Computed values

When Rb2S3 (100) in Cmc21 (14.7-Å-thick slab) is calculated with PBE+D3(BJ), the ionization potential is 4.52 eV. We ran DFT (PBE) on wurtzite BP (10-10) (8.3-Å-thick slab) and found that its calculated band gap is 0.76 eV. In the lab, bulk BP (F-43m) shows a band gap of 2.0 eV (300 K). When TiHf3Si2Ge2 in Fmmm is calculated with DFT (PBEsol) (remark: doubtful: the cell and its end members may not have kept one structure), the energy of mixing from Ti2SiGe and Hf2SiGe in the Pmmm structure is 16.75 meV/atom. When a neutral Nb vacancy in Nb2C in P-3m1 (under -1% of biaxial strain in the (0001) plane, 27-atom cell) is calculated with DFT (PBEsol), the mean outward shift of the defect site's first shell of neighbours is 0.054 Å and the largest shift of a host atom is 0.056 Å. When Ru2ThGe2 (100) in I4/mmm (8.5-Å-thick slab) is calculated with DFT (r2SCAN), the surface energy is 1.94 J/m². When Li2SeO4 in P21/c is calculated with r2SCAN+rVV10 (remark: doubtful), the hole mass (harmonic mean over directions) is 6.522 m_e. When Bi2Sb2S3Te2Se in Cm is calculated with PBE+D3(BJ), the mean spacing of the layers is 9.057 Å. When NiPdGe in P-62m is calculated with AM05, the energy of formation is -0.40 eV per atom. When VNbO5 in Cm is calculated with hybrid DFT (HSE06), the calculated smallest direct gap is 3.456 eV. We ran DFT (PBE) on Al substituting for Si in GeSi2O6 in C2 (25% Al) and found that its net spin moment of the cell is 1 μB and its largest spin moment on one atom is 0.211 μB. When the (100) surface of ZrGa3 in I4/mmm (7.8 Å film) is calculated with DFT (PBE), the work function is 4.18 eV. We ran B3LYP on wurtzite BeO in P63mc (under +2.4% of biaxial strain in the (0001) plane) and found that its calculated widest gap near the Fermi level is 9.308 eV and its calculated gap between filled and empty levels is 9.308 eV. Measurements on unstrained BeO (P63mc) find a band gap of 10.6 eV. When SnSi5 in P2/m is calculated with DFT (PBE), the lattice constant a is 5.650 Å, the lattice constant b is 4.000 Å and the lattice constant c is 12.00 Å. When S (11-20) in Pm-3m (16.0-Å-thick slab) is calculated with DFT (PBEsol), the mean distance to the nearest neighbour is 2.450 Å, the distance between the film's outermost nuclei is 13.93 Å and the shortest distance between two atoms is 2.399 Å. We ran RPBE on a C_{N} center (site 3 of 6) in AlGaN2 in P3m1 (substitution level 1/24) (remark: doubtful: the moment doesn't fit the electron count, so bands are partly filled on this k-mesh) and found that its calculated widest gap near the Fermi level is 2.378 eV and its calculated gap between filled and empty levels is 0.000 eV. We ran r2SCAN+D4 on a P_{O} center (next to 1 Cd and 3 Zn) in Zn3CdMgO5 in R3m (20% P substitution) and found that its calculated gap between filled and empty levels is 0.000 eV. We ran PET-OMAD-S (machine-learned potential) on In3P2As (010) in Imm2 (12.6-Å-thick slab) and found that its surface energy is 0.68 J/m². When the (100) surface of BaSrRuO4 in I4mm (5.8 Å film) is calculated with DFT (PBEsol), the density of states within about 0.2 eV of the Fermi level is 1.022 states/eV per atom. When a neutral Cs interstitial in Cs2CoNiCl6 in P-3m1 (30-atom cell) is calculated with DFT (r2SCAN), the net spin moment of the cell is 14 μB and the largest spin moment on one atom is 2.505 μB. We ran DFT (r2SCAN) on InAlO3 in P63/mmc and found that its volume is 10.9 Å³ per atom. When a Ta_{Hf} center (8-fold site) in TiHf3O8 in Fmm2 (substitution level 1/6) is calculated with vdW-DF-cx (remark: doubtful), the net spin moment of the cell is 1 μB. When a (111)-oriented film of Sc (thickness ~8 Å, Ti replacing the outermost Sc atoms) is calculated with DFT (r2SCAN), the net moment is 1.71 μB per atom. When a two-dimensional structure of AlB3N4 is calculated with DFT (PBEsol), the highest zone-centre vibration of the computed cell is 1273 cm⁻¹. When a two-dimensional structure of 4H-SnS2 (thickness of 3 layers) is calculated with r2SCAN+rVV10, the calculated smallest direct gap is 1.891 eV. When bulk SnS2 (CdI2 type, P-3m1) is measured, the smallest direct gap is 2.88 eV (single crystal, forbidden direct transitions, optical absorption).